r2SCAN+D3(BJ) predicts that β-molybdenum digermanide (-1.6% uniaxial strain parallel to [001]) has an average volume per atom of 14.7 Å³ per atom. In experiments on unstrained MoGe2 (Pnma), the volume is 15.65 Å³/atom (diffraction).
r2SCAN meta-GGA predicts that Ag2CdZn3Al2S8 (P1, no. 1) has a static dielectric constant of 8.2.
GGA-PBEsol gives Al5P4As (I-4m2) a S-wave velocity of the polycrystalline material of 4.097 km s⁻¹ and a Debye temperature from elastic constants of 492.8 K.
HSE06 hybrid DFT predicts that NaAgHgSiSeTe3 (P1, no. 1) has a calculated energy band gap of 1.01 eV.
PBEsol+DMFT gives ScIrRh6 (Fm-3m) a largest long-lived d-shell local moment in the paramagnetic state of 0.094 μ_B, a largest instantaneous d-shell magnetic moment of 1.272 μ_B and a quasiparticle mass renormalization of 1.160.
GGA-PBEsol predicts that Ta3Te (Pm-3n, no. 223) has an E_form of 0.02 eV per atom.
GGA-PBEsol predicts that MoCu (Pmma, no. 51) has a lowest zone-center optical phonon frequency (negative if imaginary) of -79.40 cm^-1.
r2SCAN meta-GGA gives La2Y2O4TeSe (Amm2, no. 38) a static dielectric constant of 26.9.